| formula | space group | system | expt. | theory | remark | result |
|---|---|---|---|---|---|---|
| MgGaAlO4 | Imma, No. 74 | - | - | r2SCAN meta-GGA | - | density 4.52 g/cm³; energy above competing phases 63 meV/atom; cohesive energy 5.56 eV/atom |
| Hf2TaO2N3 | Cmcm, No. 63 | - | - | r2SCAN meta-GGA | - | net magnetic moment 0.00 μB/atom |
| Mg2Ti7O15 | P2_1/m, No. 11 | - | - | r2SCAN meta-GGA | - | largest atomic moment 0.46 μB; magnetisation 0.08 T; size of the spin polarisation at Fermi level 99 % |
| BeCoRhO4 | P4_122, No. 91 | - | - | HSE06 hybrid DFT | - | computed band gap 2.68 eV |
| Fe2VAl | Fm-3m | - | - | r2SCAN meta-GGA | - | density 6.97 g/cm³; energy above competing phases -47 meV/atom; cohesive energy 4.66 eV/atom |
| Co3IrGe3Sb6Se3 | R3, No. 146 | - | - | r2SCAN+rVV10 | - | shear modulus 69 GPa; Young's modulus 169 GPa |
| Cd7(BF4)2S6(001) surface | P-4, No. 81 | - | - | band alignment in G0W0 (on r2SCAN's bands) | the crystal distorts in a learned potential | ionisation energy by G0W0 at the most stable face 10.97 eV; electron affinity by G0W0 8.14 eV |
| TiMo2Au | P4/mmm, No. 123 | - | - | r2SCAN meta-GGA | - | bulk modulus 204 GPa |
| Mg3Ir8Ge4 | Pm-3m, No. 221 | - | - | r2SCAN meta-GGA | - | density 14.67 g/cm³; energy above competing phases 68 meV/atom; cohesive energy 5.49 eV/atom; states at Fermi level 0.15 per eV per atom |
| IrSi2 | C2/m, No. 12 | - | - | r2SCAN meta-GGA | - | density 9.30 g/cm³; energy above competing phases 42 meV/atom; cohesive energy 6.04 eV/atom; states at Fermi level 0.14 per eV per atom |
| Ti5NbC4 | C2/m | (100) surface | - | r2SCAN meta-GGA | - | surface energy 1.83 J/m2 |
| MnAs (manganese monoarsenide) | P6_3/mmc, No. 194 | double counting: fixed, kelvin: 600 | - | r2SCAN+DMFT at 600 K with a fixed double counting | - | magnetic ions' share of the states at the poorer edge of the gap by DMFT, taken as 0 if there is no gap or a wide band sets it 0.00 % |
| Y2Cu2O5 | Pna2_1, No. 33 | - | volume = 13.14 Å³/atom (diffraction) | HSE06 hybrid DFT | - | volume 13.1 Å³/atom |
| Ca3SbBO3 | P6_3/mmc, No. 194 | - | - | r2SCAN meta-GGA | - | bulk modulus 67 GPa |
| pyrochlore Y2Hf2O7 | Fd-3m | - | - | r2SCAN meta-GGA | - | volume 12.9 Å³/atom |
| TiTaNbC3 | Imm2, No. 44 | point defect H_i | - | DFT-LDA | - | binding energy of one added H atom -1.14 eV; volume that one added H atom takes up 2.7 Å³; change of the cell's net moment with one H atom added 0.00 μB |
| RuZn3 | Pm-3m, No. 221 | - | - | r2SCAN meta-GGA | - | formation energy -0.17 eV/atom |
| SmMnSi2 | Cmcm | - | - | r2SCAN meta-GGA | - | shear modulus 70 GPa; Young's modulus 167 GPa |
| Ba2Sr2O(O2)3 | Pmma, No. 51 | - | - | G0W0 from r2SCAN | - | computed excess of the least direct gap over the band gap by G0W0, before the exciton 0.00 eV |
| NaVO3 | R3m | - | NaVO3 (monoclinic, C2/c): formation enthalpy = -1191.6 kJ/mol (298 K) | r2SCAN+U | - | formation energy -2.31 eV/atom |
| NiHfF7(10-2) surface | P2/c, No. 13 | - | - | r2SCAN+rVV10 | - | semilocal electron affinity 9.48 eV; semilocal ionisation energy 10.33 eV |
| TiBrCl | R3m, No. 160 | - | - | HSE06+D3 | - | computed band gap 2.38 eV |
| Na8Al6Si6O25 | P23, No. 195 | - | - | r2SCAN meta-GGA | - | shear modulus 28 GPa; Young's modulus 68 GPa |
| Cu3(BO3)2 (tricopper diborate) | P-1, No. 2 | (102) facet | - | r2SCAN+U+rVV10 | - | surface energy 0.86 J/m2 |